Simulation summary

Pb2FeTaO6 [Pmm2], +2% uniaxial strain along [001] | LDA+U (remark: not the ground state) | magnetic moment: 0.5 μB/atom
Ca2VO4 [I-42d], spins ferromagnetic | HSE06 | magnetic moment: 0.1 μB/atom
Ti2Si2O7 [C2/m] | PBEsol | magnetic moment: 0.2 μB/atom
Co4PdNi [P-6m2] | r2SCAN+rVV10 | magnetic moment: 1.4 μB/atom
titanium chromium niobium oxide TiCr2NbO8 [C222, No. 21], at 4.5 GPa | v2-sregTM | magnetic moment: 0.4 μB/atom
Fe-Pt-Ni compound Fe5Pt4Ni [P4/mmm, No. 123] | LDA | magnetic moment: 1.6 μB/atom
bismuth chromium chloride BiCrCl6 [C2, No. 5], spins 120° spiral | LDA+U | magnetic moment: 0.0 μB/atom
Fe-Ir compound Fe5Ir [Amm2, No. 38] | r2SCAN (remark: doubtful) | magnetic moment: 2.2 μB/atom
Gd2Rh3Al [R-3m], at 2.5 GPa | rVV10+U | magnetic moment: 2.4 μB/atom
FeCo8 [I4/mmm], -1% uniaxial strain along [110] | HSE06 | magnetic moment: 2.0 μB/atom
uranium copper arsenide UCuAs2 [P4/nmm, No. 129], +1% biaxial strain in the (001) plane | r2SCAN | magnetic moment: 0.6 μB/atom [experiment: unstrained UCuAs2 (P4/nmm): saturation moment per atom 0.3175 μB (single crystal, magnetisation)]
gamma-MnS [P63mc], at 3 GPa | PBEsol (remark: not the ground state) | magnetic moment: 2.3 μB/atom
TiMnPdCd [Pmmm] | PBEsol (remark: doubtful) | magnetic moment: 0.3 μB/atom
MgVF6 [C2/m], +1% biaxial strain in the (100) plane | HISS | magnetic moment: 0.1 μB/atom
Y-Co-Zn compound Y3CoZn2 [P4/mmm, No. 123] | PBEsol+SOC | magnetic moment: 0.1 μB/atom
Co3PtPdNi7 [Fmmm] | r2SCAN | magnetic moment: 1.0 μB/atom
CrCo3S6 [R-3] | HSE06 | magnetic moment: 0.3 μB/atom
CrAg2 [I4/mmm] | MN15-L | magnetic moment: 0.0 μB/atom
Fe-Co-Al compound FeCoAl [P63/mmc, No. 194] | PBEsol+SOC | magnetic moment: 1.0 μB/atom
NiAg [Pmma] | rSCAN | magnetic moment: 0.3 μB/atom
Lu2Mn2O3Se2 [I4/mmm, No. 139] | r2SCAN (remark: not the ground state) | magnetic moment: 1.1 μB/atom
Mn3Pd3Pt2Ni2 [P4mm] | TM | magnetic moment: 1.3 μB/atom
Fe-Pt-Zn compound FePt2Zn [P4/mmm, No. 123] | PBEsol+SOC | magnetic moment: 0.8 μB/atom
vanadium sulfide V5S8 [C2/m, No. 12], +1.5% biaxial strain in the (100) plane | PBEsol | magnetic moment: 0.1 μB/atom
scandium titanium indium oxide Sc2TiInO6 [R3, No. 146], at 2 GPa | r2SCAN | magnetic moment: 0.1 μB/atom
Ce-Li-Zn compound CeLi2Zn3 [P6/mmm, No. 191] | PBEsol | magnetic moment: 0.2 μB/atom
hafnium titanium vanadium sulfide HfTiVS6 [P3m1, No. 156] | rev-vdW-DF2 | magnetic moment: 0.1 μB/atom
Ti-Co-Cu-Al compound Ti4CoCu8Al3 [P4/mmm, No. 123], at 12 GPa | r2SCAN+rVV10 | magnetic moment: 0.3 μB/atom
Co-Ir-Cu-Ru compound Co2Ir2CuRu2 [Pm, No. 6], on the lattice of Co2Ni2CuRu2 | HSE12 | magnetic moment: 0.9 μB/atom
lutetium copper oxide LuCu2O4 [I41/a, No. 88] | vdW-DF-cx | magnetic moment: 0.0 μB/atom
MnFe3PtNi3 [Imm2], +1% biaxial strain in the (001) plane, other dimensions held | PBEsol | magnetic moment: 1.6 μB/atom
scandium titanium nitride Sc4Ti2N [I4/mmm, No. 139] | PBEsol+SOC | magnetic moment: 0.6 μB/atom